DFT results

Pt2Co2SiTi3 [Pm]
functional: PET-OMat-S (machine-learned potential)
bulk modulus K: 177 GPa

CoRuSn₄ [No. 123]
functional: MACE-MPA-0 (machine-learned potential)
bulk modulus K: 94 GPa

CdInGaS₄ [No. 16]
functional: DFT (PBEsol)
bulk modulus K: 42 GPa

AgMg [No. 166]
functional: EAM (force field)
remark: doubtful: it relaxed to a cell whose proportions differ from the given one's by over 8%
bulk modulus K: 64 GPa
lab value: AgMg (Pm-3m): bulk modulus 66.2 GPa (single crystal, 250 K, adiabatic)

Mn₂Fe₃Co₃ [No. 25]
functional: MEAM (force field)
bulk modulus K: 199 GPa

MgZn₂Se₃ [No. 156]
functional: DFT (PBE)
bulk modulus K: 53 GPa

ordered MgGe₀.₅Si₀.₅N₂ [No. 4]
functional: PET-OMAD-S (machine-learned potential)
bulk modulus K: 162 GPa

ScGaN2 [P4/mmm], on the lattice of ScAlN2
functional: DFT (PBEsol)
bulk modulus K: 261 GPa

CrMn₂GaN [No. 123], P4/mmm ordered phase, 33% dissimilar pairs
functional: SevenNet-l3i5 (machine-learned potential)
bulk modulus K: 188 GPa

Ge₃C [No. 156]
functional: vdW-DF-C09
bulk modulus K: 85 GPa

ZrSi₅Ge₅C [No. 8]
functional: PET-OMAD-S (machine-learned potential)
bulk modulus K: 86 GPa

ThZr₂O₆ [No. 12]
functional: DFT (PBEsol)
bulk modulus K: 141 GPa

MgY₂Te₄ [No. 187]
functional: DFT (PBE)
bulk modulus K: 33 GPa

In₂NiSn [No. 123]
functional: PET-OMat-S (machine-learned potential)
bulk modulus K: 58 GPa

rock-salt TiN [Fm-3m]
functional: RPBE+SOC
bulk modulus K: 262 GPa
lab value: bulk modulus 325 GPa (cubic)

Cu2GaBS4 [I-4]
functional: PET-OMAD-S (machine-learned potential)
bulk modulus K: 99 GPa

CdMg2SeTe2 [P3m1]
functional: DFT (r2SCAN)
bulk modulus K: 42 GPa

InGa₃Al₂P₆ [No. 156]
functional: DFT (PBE)
bulk modulus K: 75 GPa

L12 Ni3Ge [Pm-3m]
functional: DFT (PBE)
bulk modulus K: 193 GPa

NbSi₃C₂Ge₂ [No. 38]
functional: GFN1-xTB (tight binding)
remark: doubtful: it relaxed to a cell whose proportions differ from the given one's by over 8%
bulk modulus K: 108 GPa

germanium
functional: DFT (LDA)
bulk modulus K: 73 GPa
lab value: bulk modulus 76 GPa (isotropic aggregate from single-crystal elastic data)

ordered Zn₀.₅Hg₀.₅Se₀.₅Te₀.₅ [No. 160]
functional: PET-OMat-S (machine-learned potential)
bulk modulus K: 41 GPa

Y₃Sc₄GaN₈ [No. 6]
functional: PET-OMat-S (machine-learned potential)
bulk modulus K: 162 GPa

TiSiC2 [P63mc]
functional: DFT (PBEsol)
bulk modulus K: 186 GPa